Simulation summary

With HSEsol, we obtain for MgZrZnSn in Pmmm a computed energy gap of 0.00 eV. Calculations on InGaAlN3 in P3m1 (+2% uniaxial strain along [0001], other dimensions held) with HSE06 hybrid DFT yield a computed energy gap of 1.76 eV. Calculations on Mg₂Cu₃P in R-3m with GGA-PBEsol yield a computed energy gap of 0.00 eV. Calculations on ordered Rb₀.₈K₀.₂H in R-3m (-1% (0001) biaxial strain) with DSH yield a computed energy gap of 5.83 eV. Calculations on BaTe in Pm-3m (6 GPa) with WC yield a computed energy gap of 0.23 eV. With r2SCAN meta-GGA, we obtain for HfPdSi in Pnma a computed energy gap of 0.00 eV. With DD-RSH-CAM, we obtain for Sr2Sb2O2S3 in C2/m (-2.4% biaxial strain in the (001) plane) a computed energy gap of 1.78 eV. Measurements on unstrained Sr2Sb2O2S3 (P21/c) find a band gap of 2.44 eV (powder, diffuse reflectance). With DD-r2SCANH, we obtain for Cs₂Na₂HgAs₂ in R-3m a computed energy gap of 1.81 eV. Calculations on CsAgCl₂ in R-3m with HSE06 hybrid DFT yield a computed energy gap of 5.11 eV. In experiments on CsAgCl2 (Cmcm), the optical gap is 4.38 eV (powder, indirect, microcrystals grown with NaCl additive (Na/Ag = 0.5), Tauc plot). Calculations on LaInSe₂ in R3m (in the YInSe₂ lattice) with r2SCAN meta-GGA yield a computed energy gap of 0.66 eV. With HSE06 hybrid DFT, we obtain for MgCd₂Zn₃Se₆ in P3m1 a computed energy gap of 1.85 eV. Calculations on Ga₂AlN₂As in P3m1 (2 GPa) with HSE06 hybrid DFT yield a computed energy gap of 0.00 eV. Calculations on Mg₂WCu₃ in P4/mmm (in the Mg₂WRh₃ lattice) with HSE06 hybrid DFT yield a computed energy gap of 0.00 eV. Calculations on TiRuCN in P-3m1 with HSE06 hybrid DFT yield a computed energy gap of 0.00 eV. Calculations on Zr₂TiAu in P4/mmm (+0.8% (100) biaxial strain) with HSE06 hybrid DFT yield a computed energy gap of 0.00 eV. With WC, we obtain for W a computed energy gap of 0.00 eV. Experiment gives it a band gap of 0 eV (a metal, no gap). With evGW0@r2SCAN, we obtain for Ag2HgGeS4 in I-42m a computed energy gap of 1.20 eV. Calculations on TiNbC in R-3m with AM05 yield a computed energy gap of 0.00 eV. With LC-ωPBE, we obtain for ZrRu₂Si in Fm-3m (1.5 GPa) a computed energy gap of 5.19 eV. Calculations on Sr₂AuAs in R-3m with M06-SX yield a computed energy gap of 0.77 eV. With HSE03, we obtain for LaC in I4/mmm a computed energy gap of 0.00 eV. With DFT-LDA, we obtain for BaAg₂SnS₂Se₂ in C2 (+2% (001) biaxial strain) a computed energy gap of 0.25 eV. With r2SCAN0, we obtain for Rb₂TlInO₄ in P2/m a computed energy gap of 3.46 eV. Calculations on TiSeTe in P6₃mc with HSE06 hybrid DFT yield a computed energy gap of 0.00 eV.